Calculated properties

- szomolnokite (FeSO4·H2O): rVV10 second-order elastic constant C33 70.2 GPa, second-order elastic constant C44 25.4 GPa, second-order elastic constant C66 26.6 GPa
- alpha-niobium dioxide in I41/a: vdW-DF2 second-order elastic constant C33 322 GPa, second-order elastic constant C44 85.9 GPa, second-order elastic constant C66 53.1 GPa; vs measured: C33 388 GPa (295 K, ultrasonic velocities), C44 94 GPa (single crystal, 293 K), C66 57 GPa (low-temperature phase (distorted rutile), single crystal, low temperature)